{"compound": "GeS2 (germanium disulfide)", "space_group": "Pnnm", "method": "vdW-DF2", "volume per atom [Å³ per atom]": 25.0, "observed": "GeS2 (I-42d): volume 22.88 Å³/atom (diffraction)"}
{"compound": "CaAgGaTe3", "space_group": "Cm", "method": "HLE16", "conduction-band effective mass [mₑ]": 0.34}
{"compound": "MgRh2Al", "space_group": "P4/mmm", "method": "GGA-PBEsol", "elastic Debye temperature θD [K]": 480.1}
{"compound": "Ti2Sn3S7Se3", "space_group": "P3m1", "system": "-0.75% [11-20] uniaxial strain", "method": "DFT-LDA", "remark": "doubtful: the gap is so narrow that the bands may be crossed or inverted", "theoretical direct band gap [eV]": 0.198}
{"compound": "Hg2Cd2S3Te", "space_group": "R3m", "method": "r2SCAN meta-GGA", "lowest zone-centre optic mode frequency (negative when imaginary) [cm⁻¹]": 13.92}
{"compound": "LaSc5O9", "space_group": "Cm", "method": "r2SCAN meta-GGA", "static k value": 23.2}
{"compound": "Na2PdH6", "space_group": "Fm-3m", "method": "PET-MAD-S 1.6 (machine-learned potential)", "compression modulus [GPa]": 22}
{"compound": "NaLa2TaO6", "space_group": "P21/c", "system": "+3% uniaxial strain along [100]", "method": "GGA-PBEsol", "remark": "without LO-TO splitting", "maximum zone-center phonon frequency (no LO-TO splitting) [cm⁻¹]": 721}
{"compound": "TaNbMo3", "space_group": "I4mm", "method": "GGA-PBEsol", "lowest zone-centre optic mode frequency (negative when imaginary) [cm⁻¹]": 101.6, "ρph(300 K) in the ab plane [μΩ cm]": 4.855, "phonon resistivity ρph parallel to c at T = 300 K [μΩ cm]": 6.277, "electron-phonon coupling constant λ": 0.296, "electron mean free path at 300 K [nm]": 16.86}
{"compound": "Ga4C3", "space_group": "R-3m", "system": "+1.6% biaxial strain in the (0001) plane", "method": "HSE06 hybrid DFT", "unit-cell parameter a [Å]": 3.427, "c [Å]": 26.09, "mass per unit volume [g/cm^3]": 5.913, "mean nearest-neighbour (NN) spacing [Å]": 2.020, "shortest Ga–neighbor distance in the first coordination shell [Å]": 1.977, "longest Ga bond length in the first coordination shell [Å]": 2.223}
{"compound": "rock-salt scandium nitride", "method": "WC", "remark": "without LO-TO splitting", "maximum zone-center phonon frequency (no LO-TO splitting) [cm⁻¹]": 313, "observed": "ScN (Fm-3m): highest zone-centre phonon 340.7 cm⁻¹ (film, spectroscopic ellipsometry)"}
{"compound": "BeCd3Te4", "space_group": "P3m1", "method": "r2SCAN+D3(BJ)-ATM", "volume per atom [Å³ per atom]": 31.6}
{"compound": "ScAl2N3", "space_group": "I-4m2", "system": "-2.25% [100] uniaxial strain", "method": "r2SCAN meta-GGA", "remark": "without LO-TO splitting", "maximum zone-center phonon frequency (no LO-TO splitting) [cm⁻¹]": 782}
{"compound": "cubic Laves phase NbCr2", "system": "-0.8% [001] uniaxial strain", "method": "HSE06 hybrid DFT", "volume per atom [Å³ per atom]": 13.5, "observed": "unstrained NbCr2 (Fd-3m): volume 14.13 Å³/atom (diffraction)"}
{"compound": "Ti2InGa", "space_group": "P4/mmm", "method": "PET-OMat-S (machine-learned potential)", "ΔHf [eV per atom]": -0.32}
{"compound": "Pb6SeSTe4", "space_group": "C2/m", "method": "HISS", "volume per atom [Å³ per atom]": 31.9}